{"formula": "SiGe", "sg": "P63/mmc", "xc": "vdW-DF-C09", "calculated bandgap energy [eV]": 0.00, "measured": "Si0.5Ge0.5 (alloy, amorphous): optical gap = 1.43 eV (film, hydrogenated a-Si,Ge:H, about 50 at.% Ge, magnetron sputtered, Tauc plot)"}
{"formula": "ZrTi3Nb2N6", "sg": "P4/mmm", "xc": "rev-vdW-DF2", "calculated bandgap energy [eV]": 0.00}
{"formula": "FeCuCdAl", "sg": "P4mm", "case": "under an applied pressure of 8 GPa", "xc": "GGA-PBE", "calculated bandgap energy [eV]": 0.00}
{"formula": "In2GaP2As", "sg": "Imm2", "xc": "WC", "calculated bandgap energy [eV]": 0.31}
{"formula": "PbLaTi2O6", "sg": "R32", "xc": "AM05", "calculated bandgap energy [eV]": 0.00}
{"formula": "Zr2N2O", "sg": "P21/m", "case": "ε_biax = +3% in the (001) plane", "xc": "GW (G₀W₀@PBE)", "calculated bandgap energy [eV]": 1.88}
{"formula": "HfCu2Al", "sg": "P4mm", "case": "on the lattice of TiCu2Al", "xc": "GGA-PBE", "calculated bandgap energy [eV]": 0.00}
{"formula": "CdZn2S3", "sg": "R3", "case": "ε_biax = +2% in the (0001) plane", "xc": "GLLB-SC", "calculated bandgap energy [eV]": 2.85}
{"formula": "LuCu2InO4", "sg": "P-3m1", "xc": "HSE", "calculated bandgap energy [eV]": 1.84}
{"formula": "InGaAl2O6", "sg": "Cm", "xc": "RPBE", "calculated bandgap energy [eV]": 2.70}
{"formula": "AlSb", "case": "ε_biax = +2% in the (111) plane", "xc": "GW (G₀W₀@PBE)", "calculated bandgap energy [eV]": 1.36, "measured": "unstrained AlSb (F-43m): band gap = 1.6 eV"}
{"formula": "InGaPAs", "sg": "P3m1", "case": "ε_biax = +3% in the (0001) plane", "xc": "PBE0", "calculated bandgap energy [eV]": 1.03}
{"formula": "SnCl4", "sg": "P2/c", "xc": "PBE+D3(BJ)", "calculated bandgap energy [eV]": 2.33}
{"formula": "WMoSe4", "sg": "P-6m2", "case": "-0.8% biaxial strain in the (0001) plane", "xc": "GLLB-SC", "calculated bandgap energy [eV]": 1.42, "measured": "Mo0.5W0.5Se2 (monolayer, P63/mmc): optical gap = 1.57 eV (monolayer, 300 K, photoluminescence)"}
{"formula": "double perovskite Sr2MgWO6", "sg": "I4/m", "xc": "HSE06@PBE", "calculated bandgap energy [eV]": 4.75, "measured": "optical gap = 3.6 eV (at room temperature, from the onset of optical absorption)"}
{"formula": "Bi2Te2S", "sg": "R-3m", "xc": "HSEsol", "calculated bandgap energy [eV]": 0.39, "measured": "band gap = 0.22 eV (polycrystal, from the Seebeck coefficient against temperature)"}